Calculated properties

compound & space group & method & V/N [Å3/atom] & observed \\
\hline
Li$_{2}$HfN$_{2}$ & No. 166 & DFT (r2SCAN) & 10.1 & - \\
GaReO5 & P212121 & DFT (r2SCAN) & 16.6 & - \\
ZnAl$_{2}$SeS$_{3}$ & No. 62 & r2SCAN+rVV10 & 21.7 & - \\
Cu2Au5 & C2/c & DFT (r2SCAN) & 16.0 & - \\
VW8In & R3m & DFT (r2SCAN) & 16.1 & - \\
AuIn$_{26}$As$_{26}$I & No. 160 & HSEsol & 28.0 & - \\
In7AlAs8 & F-43m & r2SCAN+rVV10 & 27.4 & - \\
Ba2Nd2Mg2H & I-4 & r2SCAN+rVV10 & 33.8 & - \\
AgAl24O36 & P2/m & DFT (r2SCAN) & 10.9 & - \\
hexagonal Sb$_{2}$Te & No. 164 & r2SCAN+rVV10 & 31.8 & - \\
Al4SiC4 & P63mc & DFT (r2SCAN) & 11.2 & volume = 11.20 Å³/atom (298 K, diffraction) \\
Cu$_{3}$In$_{2}$AlTe$_{6}$ & No. 122 & r2SCAN+rVV10 & 28.9 & - \\
Be$_{2}$Sn$_{3}$Se$_{3}$S$_{3}$Br$_{4}$ & No. 10 & DFT (r2SCAN) & 31.0 & - \\
TaNi$_{2}$Te$_{2}$ & No. 62 & optB88-vdW & 20.2 & volume = 19.68 Å³/atom (diffraction) \\
ordered CdGe$_{0.25}$Si$_{0.75}$Sb$_{0.25}$As$_{1.75}$ & No. 1 & r2SCAN+rVV10 & 24.7 & - \\
BC$_{18}$O$_{2}$F$_{15}$ & No. 2 & r2SCAN+rVV10 & 11.8 & volume = 12.77 Å³/atom (203 K, diffraction) \\
K$_{2}$InNbO$_{5}$ & No. 46 & DFT (r2SCAN) & 16.2 & - \\
Ba2Ge3Si & R32 & r2SCAN+rVV10 & 26.9 & - \\
BaSmAlO$_{4}$ & No. 19 & DFT (r2SCAN) & 14.1 & - \\
Mg$_{3}$Co$_{2}$Mn$_{2}$O$_{8}$ & No. 12 & r2SCAN+U & 10.2 & - \\
Ta$_{7}$Te$_{4}$Se$_{9}$ & No. 146 & DFT (r2SCAN) & 23.3 & - \\
Sc$_{6}$Ir$_{7}$Ga$_{16}$ & No. 225 & DFT (r2SCAN) & 16.2 & - \\
Zr2W3Re & Pmma & DFT (r2SCAN) & 18.2 & - \\
Ba$_{6}$CdNi$_{2}$W$_{3}$O$_{18}$ & No. 164 & DFT (r2SCAN) & 13.6 & - \\
Ir2Sn3Ge & R-3m & DFT (r2SCAN) & 20.5 & - \\
HgInP2 & I-42m & r2SCAN+rVV10 & 26.0 & - \\
In$_{5}$Ga$_{2}$Al$_{5}$TeS$_{17}$ & No. 1 & hybrid DFT (HSE06) & 24.2 & - \\
WPt$_{3}$ & No. 12 & DFT (r2SCAN) & 15.2 & - \\
Si2OSe3 & P-4n2 & DFT (r2SCAN) & 25.1 & - \\
CaZrSb$_{2}$ & No. 166 & DFT (r2SCAN) & 28.3 & - \\
Ba$_{7}$Cu$_{8}$PtSi$_{16}$O$_{48}$ & No. 1 & hybrid DFT (HSE06) & 13.9 & - \\
Co2NbSn & Fm-3m & DFT (r2SCAN) & 14.6 & volume = 14.56 Å³/atom (diffraction) \\